DFT results

## Cu2 Ni1 Ta1 (P4mm, no. 99)
DFT (PBEsol) results
bulk elastic modulus: 193 GPa

## ilmenite NiTiO3 (R-3), -0.5% uniaxial strain along [0001]
r²SCAN+rVV10 results
remark: not the ground state
maximum local spin moment: 1.651 Bohr magnetons
strain energy per atom: 0.179 meV/atom
tension-positive uniaxial stress: -1.149 GPa
measured: unstrained NiTiO3 (trigonal, R-3): ordered moment = 2.2 μB (for Ni, 4.2 K)

## Cd1 Fe2 Ti8 Zn1 (I4/mmm, no. 139), [001] axis strained uniaxially by +1.5%
HISS results
theoretical electronic band gap: 0.00 eV

## Ni1 Se2 (P-3m1, no. 164), (0001) biaxial strain, ε = +2.4%
HSE06+D3(BJ) results
lowest optical phonon frequency at Γ (imaginary shown as negative): 122.8 cm⁻¹

## Li1 S1 Se1 Y1 (R3m, no. 160)
PET-OMAD-S+D3(BJ) (machine-learned potential) results
bulk elastic modulus: 53 GPa

## Sb2 Se2 Sn2 Te3 (Cm, no. 8)
DFT (r2SCAN) results
ρ_calc: 5.897 g cm⁻³
avg. NN distance r_NN: 2.857 angstrom
cell parameter a: 13.71 angstrom
unit cell dimension b: 6.042 angstrom
c-axis length: 9.731 angstrom
∠(a, c) of the conventional cell: 134.4 deg

## Au1 La1 O2 (R-3m, no. 166), (0001) biaxial strain, ε = +1%
DFT (PBEsol) results
lowest optical phonon frequency at Γ (imaginary shown as negative): 81.78 cm⁻¹

## Ga2 O1 Sc6 (Fm-3m, no. 225)
HSEsol results
DOS within ~0.2 eV of E_F: 0.805 states/eV per atom

## In1 Ni1 Pd1 Sn2 (P3m1, no. 156), with the lattice vectors of PdAuNiSn2
hybrid DFT (HSE06) results
theoretical electronic band gap: 0.00 eV

## Al4 As1 N1 P2 (Pm, no. 6)
DFT (LDA) results
volume per atom: 17.5 Å3/atom

## Al4 Ir3 Pt1 (P4/mmm, no. 123)
DFT (r2SCAN) results
volume per atom: 13.7 Å3/atom

## cubic BN
hybrid DFT (HSE06) results
theoretical lowest direct band-gap energy E_dir: 10.58 eV
measured: BN (hexagonal (h-BN), P63/mmc): smallest direct gap = 6.45 eV (film, doped, 300 K, photocurrent excitation spectroscopy)

## Ge1 La1 P1 Pd1 (P4/nmm, no. 129)
hybrid DFT (HSE06) results
DOS within ~0.2 eV of E_F: 0.344 states/eV per atom

## Y2In2AlN5 (R-3m)
hybrid DFT (HSE06) results
volume per atom: 12.4 Å3/atom

## F6 Ni1 Rh1 (R-3, no. 148), (0001) biaxial strain, ε = -1.2%
DFT (r2SCAN) results
cell parameter a: 4.856 angstrom
c-axis length: 13.60 angstrom
ρ_calc: 4.942 g cm⁻³
avg. NN distance r_NN: 1.931 angstrom
minimum first-shell distance around F: 1.927 angstrom
distance from fluorine to the furthest atom in its first coordination sphere: 1.963 angstrom

## Cd1 Rh1 Ru1 Sn1 (F-43m, no. 216)
hybrid DFT (HSE06) results
bulk elastic modulus: 185 GPa

## Cd1 La1 Si2 (P-3m1, no. 164)
optPBE-vdW results
formation enthalpy: -0.34 eV/atom

## Br4 Cl1 I1 La2 (Amm2, no. 38), +1.2% shear deformation between [010] and [100]
DFT (r2SCAN) results
lowest optical phonon frequency at Γ (imaginary shown as negative): 49.27 cm⁻¹
ε_∞ (isotropic average): 3.942
long-wavelength index of refraction (isotropic average): 1.986

## Ba1 Ca2 Nb2 O9 Sr1 (P-3m1, no. 164)
DFT (PBEsol) results
volume per atom: 15.5 Å3/atom

## MnP-type PdSi (Pnma, no. 62), [001] axis strained uniaxially by -1.2%
DFT (r2SCAN) results
lowest optical phonon frequency at Γ (imaginary shown as negative): 86.20 cm⁻¹

## Ba2 Ge1 Te5 (Cm, no. 8)
PET-OMat-S (machine-learned potential) results
volume per atom: 39.1 Å3/atom

## Hf2 Mn1 Ru1 (Fm-3m, no. 225), with the lattice vectors of Ta2MnRu
DFT (r2SCAN) results
remark: without LO-TO splitting
ω_max(Γ): 246 cm⁻¹

## Cr1 Pt5 (P-62m, no. 189)
DFT (r2SCAN) results
remark: not the ground state
lowest optical phonon frequency at Γ (imaginary shown as negative): 49.62 cm⁻¹

## Al3 N4 Y1 (Pmm2, no. 25)
SevenNet-0 (machine-learned potential) results
volume per atom: 12.3 Å3/atom